Calculated properties

Task: estimate the TM result for Fe2Si (P-3m1, #164) (under biaxial strain of -0.5% in the (0001) plane).
Answer: magnetization M 0.67 μB/atom

Task: estimate the DFT-r2SCAN result for η-Mn3N2 (I4/mmm) (-2.4% uniaxial strain along [001]).
Answer: magnetization M 0.00 μB/atom

Task: estimate the DFT-HSE06 result for MgNiO2 (I4_1/amd, #141) (under biaxial strain of +1% in the (001) plane) (remark: not the ground state).
Answer: magnetization M 0.50 μB/atom

Q: What does WC give for CoPdAgIn (Pmmm)?
A: The magnetization M is 0.32 μB/atom.

Task: estimate the DFT-PBEsol result for Mn4CoGa (C2/m) (remark: doubtful).
Answer: magnetization M 0.44 μB/atom

Q: What does PBEsol+SOC give for ScRuCo2C (P4/mmm, #123) (under biaxial strain of +2% in the (001) plane)?
A: The magnetization M is 0.20 μB/atom.

Q: What does DFT (LDA) give for FeRhCoSi (F-43m, #216)?
A: The magnetization M is 1.13 μB/atom.

Q: What does DFT-HSE06 give for Sr2AuCoSi2 (P-4m2, #115) (remark: not the ground state)?
A: The magnetization M is 0.32 μB/atom.

Q: What does DFT-PBEsol give for Co2PdPt (P4/mmm, #123)?
A: The magnetization M is 1.12 μB/atom.

Task: estimate the DFT-PBEsol result for BaZrCo2 (P4/mmm, #123).
Answer: magnetization M 0.10 μB/atom

Q: What does AM05 give for Mo2Co3Ag (P-6m2, #187) (in the unit cell of Mo2Co3Ni) (remark: doubtful: the cells may be in different spin or electronic states, so their differences needn't come from the stated change)?
A: The magnetization M is 0.10 μB/atom.

Task: estimate the DFT-HSE06 result for BiCrO3 (R3c, #161).
Answer: magnetization M 0.00 μB/atom
Measurements on BiCrO3 (C2/c) find a saturation moment per atom of 0.01 μB (in a saturating field, approximate weak net moment of antiferromagnet, below 120 K).

Q: What does AM05 give for FePt2 (C2/m, #12)?
A: The magnetization M is 1.18 μB/atom.

Q: What does HSE06+D3 give for VSeBr (P21/m) (at 6 GPa)?
A: The magnetization M is 0.67 μB/atom.

Q: What does DFT-r2SCAN give for FeTaO4 (I-4m2) (-3.6% biaxial strain in the (001) plane)?
A: The magnetization M is 0.00 μB/atom.

Q: What does DFT-r2SCAN give for Ti2CoH2 (I4/mmm, #139)?
A: The magnetization M is 0.20 μB/atom.

Q: What does r2SCAN+rVV10 give for Mn2CoIn (F-43m, #216) (under biaxial strain of -1% in the (111) plane) (remark: not the ground state)?
A: The magnetization M is 2.04 μB/atom.
When unstrained Mn2CoIn (F-43m) is measured, the saturation moment per atom is 0.475 μB (polycrystal, 5 K, SQUID).

Task: estimate the rev-vdW-DF2 result for CrNb2CN2 (Immm, #71).
Answer: magnetization M 0.00 μB/atom

Q: What does DFT-r2SCAN give for CoPt3 (I4/mmm)?
A: The magnetization M is 0.77 μB/atom.
In the lab, Co0.25Pt0.75 (Pm-3m) shows a saturation moment per atom of 0.7 μB.

Task: estimate the r2SCAN+SOC result for L12 Fe3Ge (under uniaxial strain of -3% in the [111] direction, other dimensions fixed).
Answer: magnetization M 1.92 μB/atom
Experimentally, unstrained Fe3Ge (cubic, Pm-3m) has a saturation moment per atom of 1.65 μB.

Q: What does PBEsol+SOC give for Ba3Ti2Te6 (I4/mmm, #139)?
A: The magnetization M is 0.13 μB/atom.

Q: What does DFT-PBEsol give for EuAg5 (F-43m, #216)?
A: The magnetization M is 1.19 μB/atom.

Q: What does DFT-PBEsol give for Ti4NbCu3 (P4/mmm) (remark: doubtful)?
A: The magnetization M is 0.24 μB/atom.

Q: What does DFT-PBEsol give for Mg2Co3In (Cmmm, #65)?
A: The magnetization M is 0.13 μB/atom.

Q: What does N12 give for Co5PtNi2 (I4/mmm, #139)?
A: The magnetization M is 1.22 μB/atom.

Q: What does r2SCAN+rVV10 give for ReAg8 (I4/mmm, #139)?
A: The magnetization M is 0.33 μB/atom.

Q: What does DFT-r2SCAN give for MnRuNiAl (F-43m, #216)?
A: The magnetization M is 1.02 μB/atom.

Q: What does TM give for CrGa2O4 (P-3m1, #164)?
A: The magnetization M is 0.50 μB/atom.

Task: estimate the HSE12s result for MoRuIrO6 (P3m1, #156) (under biaxial strain of +0.5% in the (0001) plane).
Answer: magnetization M 0.16 μB/atom

Q: What does optB88-vdW+SOC give for TiIrCoIn (F-43m, #216) (in the unit cell of ScIrCoIn)?
A: The magnetization M is 0.25 μB/atom.

Task: estimate the DFT (LDA) result for Sr2Li2CoO2S2 (I4/mmm, #139) (+1.5% axial strain in the [001] direction).
Answer: magnetization M 0.20 μB/atom

Task: estimate the DFT-r2SCAN result for CuNiCo4 (F-43m, #216) (in the unit cell of TiNiCo4).
Answer: magnetization M 1.40 μB/atom